First-principles data

Q: What does LAK give for barium zirconium tin oxide (Ba2ZrSnO6) (Fm-3m) (remark: doubtful: it includes the strain energy of another functional's geometry)?
A: The formation enthalpy is -3.1 eV atom⁻¹.

Task: estimate the LDA result for Ru6GeSi (R-3m).
Answer: mean density of states in a window of roughly ±0.2 eV centred on EF 1.134 states/eV per atom

Task: estimate the AM05 result for sodium lithium chloride (Na3Li2Cl5) (C2/m).
Answer: elastic Debye temperature θD 332.2 K

Task: estimate the revTPSS result for a sheet of InSbS3.
Answer: electron affinity χ 4.5 eV

Task: estimate the PBE result for the Ru-Rh-Ga compound RuRhGa2 (P4/mmm).
Answer: formation enthalpy -0.5 eV atom⁻¹

Q: What does PBE+U give for Mg4InFeO7 (P63/mmc)?
A: The formation enthalpy is -2.6 eV atom⁻¹.

Task: estimate the LDA result for lanthanum oxide (P-3m1).
Answer: lattice constant a 3.885 Å, cell parameter along the c axis 5.950 Å, theoretical density 6.957 g/cc, average nearest-neighbour interatomic distance 2.403 Å, minimum first-shell distance around O 2.336 Å and longest O bond length in the first coordination shell 2.671 Å
Experiment gives La2O3 (P-3m1) a = 3.935, c = 6.128 Å and a density of 6.565 g/cm³ (hexagonal).

Q: What does GFN1-xTB (tight binding) give for zinc-blende AlAs (F-43m) (+4.5% uniaxial strain along [001])?
A: The atomic volume is 22 Å^3/atom.
As measured, unstrained AlAs (F-43m) has a volume of 22.67 Å³/atom (diffraction).

Q: What does PBE give for barium strontium chromium oxide (BaSrCr2O6) (Fm-3m) (remark: not the ground state)?
A: The calculated energy band gap is 0.0 eV.

Task: estimate the r2SCAN result for SrSbP (P4/nmm).
Answer: atomic volume 29 Å^3/atom

Task: estimate the PBE+U result for Ba2Co3O5 (Immm).
Answer: maximum atom-resolved spin moment 2.580 μ_B

Task: estimate the PBEsol result for K3NaSe2O8 (P-3m1) (on the lattice of K3NaS2O8).
Answer: single-crystal elastic constant C33 113.3 GPa, single-crystal elastic constant C44 19.57 GPa, Poisson's ratio νH in the Hill approximation 0.280, longitudinal wave speed cL in a polycrystal 4.845 km/s, transverse acoustic velocity vT in polycrystalline form 2.677 km/s and elastic Debye temperature θD 363.9 K

Q: What does GLLB-SC give for Tl3NSe3 (R3m)?
A: The CBM effective mass is 0.35 mₑ.

Q: What does rSCAN give for lithium hafnium oxide (Li8HfO6) (R-3) (remark: doubtful)?
A: The CBM effective mass is 1.70 mₑ.

Task: estimate the PET-MAD-S 1.6 (machine-learned potential) result for BiGaS2Te (Imm2) (remark: without LO-TO splitting).
Answer: ω_max(Γ) 373 1/cm

Task: estimate the PBE+D3(BJ) result for SnMoS4 (P-6m2) (+2% biaxial strain in the (0001) plane, other dimensions held).
Answer: softest optical mode frequency at q = 0 (negative if unstable) -34.99 1/cm